formula	symmetry	system	theory	remark	result	measured
VWRhNi	Pmmm	on the lattice of VWRhPt	DFT-r2SCAN	without LO-TO splitting	top zone-centre optical mode 217 1/cm	-
zircon-type hafnium silicate	-	biaxial ε∥ = +2%, (110) plane	DFT-r2SCAN	-	calculated Eg 5.81 eV	unstrained HfSiO4 (amorphous): band gap 6.0 eV
GeSi2	P-3m1	at p = 0.5 GPa	LDA+SOC	-	calculated lowest direct band-gap energy E_dir 1.058 eV	-
MgSnTe2	R-3m	-	DFT-PBEsol	-	lowest Γ-point phonon frequency excluding acoustic modes (imaginary reported as negative) 49.08 1/cm	-
AsPS3	Pc	-	rVV10	-	electron effective mass m* 1.16 m₀	-
Pb5ZnS6	P-3m1	-	DFT-HSE06	-	electron effective mass m* 0.27 m₀	-
SrCaMg4Ga2Sn2	Amm2	-	DFT-PBEsol	without LO-TO splitting	top zone-centre optical mode 270 1/cm	-
MgAs2	I4_122	-	revTPSS	-	electron effective mass m* 0.14 m₀	-
ordered KNa0.5Li0.5Se	P-4m2	-	GW (G0W0 from r2SCAN)	-	calculated lowest direct band-gap energy E_dir 4.270 eV	-
ordered MgMnSi0.75Ge0.25	I4mm	ε_[110] = +1.5%, uniaxial	DFT-PBEsol	not the ground state	magnetic moment 0.56 Bohr magnetons per atom	-
ordered Cd0.75Zn0.25Se0.625Te0.375	P3m1	-	DFT-HSE06	-	calculated Eg 0.89 eV	-
NiGaO3	P6_3/mmc	biaxial ε∥ = +1%, (11-20) plane	DFT-r2SCAN	without LO-TO splitting	top zone-centre optical mode 763 1/cm	-
Zn3SSe2	P31m	-	GLLB-SC	-	calculated lowest direct band-gap energy E_dir 2.621 eV	-
BaYAgS2Te	Cmcm	-	r2SCAN+D3(BJ)-ATM	doubtful	orientationally averaged effective hole mass (harmonic average) 0.483 m₀	-
ordered CSi0.25Ge0.75	R3m	-	DFT-HSE06	-	calculated Eg 0.00 eV	-
PbSbTe3	P2_1/m	-	DFT (LDA)	-	density of electronic states g(E) within roughly 0.2 eV on either side of the Fermi level 0.489 states/eV per atom; VRH shear modulus G 10.67 GPa; polycrystalline Young's modulus (Hill) 29.69 GPa; ν_VRH 0.391	-
Ag2ZnAsS4	I-42m	-	DFT-PBEsol	-	stiffness matrix element C33 86.17 GPa; stiffness matrix element C44 17.72 GPa; ν_VRH 0.441; polycrystalline longitudinal sound velocity 4.097 km s⁻¹; transverse acoustic velocity vT in polycrystalline form 1.333 km s⁻¹; θD^el 162.3 K	-
ZrCu2Ni2Ga	Imm2	-	WC	-	density of electronic states g(E) within roughly 0.4 eV on either side of the Fermi level 0.585 states/eV per atom	-
Ti4NiPd	Cmmm	keeping the Ti4PdAu lattice	DFT (LDA)	-	density of electronic states g(E) within roughly 0.2 eV on either side of the Fermi level 0.960 states/eV per atom	-
Al4GaP3Se3	Pmm2	-	SCAN+rVV10	-	formation energy -0.79 eV/atom	-
IrRhZn4Si2	P-6m2	-	HSEsol	-	density of electronic states g(E) within roughly 0.2 eV on either side of the Fermi level 0.151 states/eV per atom	-
Heusler NbRu2Al	-	ε_[001] = -0.8%, uniaxial	DFT-r2SCAN	-	ρ 9.213 g/cc; average nearest-neighbor distance ⟨dNN⟩ 2.661 Å; minimum first-shell coordination distance d_min of Ru 2.661 Å; longest Ru bond length in the first coordination shell 2.661 Å; average strain perpendicular to the loading direction 0.205 %	-
K2In2As2O	C2/m	-	DFT-HSE06	-	mean bond length at the K site for 2-fold coordination 2.984 Å	-
Cs2P2SO5	Imm2	biaxial ε∥ = -1%, (001) plane	DFT (LDA)	-	V/N 21.0 Å3/atom	-
NaSbS2 (sodium antimony disulfide)	C2/c	-	DFT-HSE06	doubtful: the result may owe much to the strain of another method's geometry	calculated lowest direct band-gap energy E_dir 1.052 eV	NaSbS2 (alloy, Fm-3m): smallest direct gap 2.0 eV (film, optical absorption)
AgSnSb	F-43m	ε_[001] = +1.5%, uniaxial	PBEsol+D3(BJ)	-	V/N 24.5 Å3/atom	-
Ca2NiPdIn4	Amm2	-	DFT-r2SCAN	-	calculated Eg 0.00 eV	-
Cd2HgZnTe4	Amm2	-	DFT-r2SCAN	-	lowest Γ-point phonon frequency excluding acoustic modes (imaginary reported as negative) 19.27 1/cm; lattice thermal conductivity (κxx + κyy + κzz)/3 at 300 K 1.732 W/mK; isotropic average of the lattice thermal conductivity tensor at 300 K in the absence of isotopic disorder 1.745 W/mK	-
NbRh2Sn	I4/mmm	-	DFT-r2SCAN	-	lattice constant a 4.094 Å; lattice parameter c 7.688 Å; ρ 10.76 g/cc; average nearest-neighbor distance ⟨dNN⟩ 2.808 Å; mean bond length at the Nb site for 12-fold coordination 2.837 Å	-
BeZn5S4Te2	Cm	-	DFT-PBEsol	-	VRH shear modulus G 30.27 GPa; polycrystalline Young's modulus (Hill) 78.88 GPa; ν_VRH 0.303; polycrystalline longitudinal sound velocity 4.751 km s⁻¹; transverse acoustic velocity vT in polycrystalline form 2.526 km s⁻¹	-
Tl2VF6	Fm-3m	+1.6% axial strain along [111] at fixed cross-section	DFT-PBEsol	-	lowest Γ-point phonon frequency excluding acoustic modes (imaginary reported as negative) -26.61 1/cm	-
ordered Cd0.25Zn0.75Se0.75Te0.25	Pmm2	ε_[010] = +2.4%, uniaxial	r2SCAN-L	-	E(ε) − E(0) 2.819 meV/atom; uniaxial stress (tension positive) 1.430 GPa	-